Simulation summary

At the r2SCAN+D3(BJ) level, NbOCl3 (P42/mnm) (at 4.5 GPa) shows a calculated VBM–CBM gap of 2.61 eV.

At the B3LYP level, NaCuCl₂ (P4/mmm, #123) shows a calculated VBM–CBM gap of 2.55 eV.

At the DFT-r2SCAN level, Sr₂RuSnO₆ (I4/m, #87) (remark: not the ground state) shows a calculated VBM–CBM gap of 0.28 eV.

According to PW91, MnZnS₂ (Cm, #8) (biaxially strained by -0.75% in the (010) plane) has a calculated VBM–CBM gap of 1.28 eV.

At the DFT-PBEsol level, In₃AlN₂Sb₂ (Cmm2, #35) shows a calculated VBM–CBM gap of 0.00 eV.

According to HSE06@PBE, Pb₂HfZrO₆ (P4/mmm, #123) (at p = 2 GPa) has a calculated VBM–CBM gap of 3.51 eV.

Experimentally, unstrained Rb2PtI6 (Fm-3m) has an optical gap of 1.33 eV (powder). At the DFT-PBEsol level, vacancy-ordered double perovskite rubidium hexaiodoplatinate (biaxially strained by +3% in the (001) plane) shows a calculated VBM–CBM gap of 0.18 eV.

According to DFT-r2SCAN, CoNi3Si8 (Cmmm) (+1.6% uniaxial strain along [010]) has a calculated VBM–CBM gap of 0.00 eV.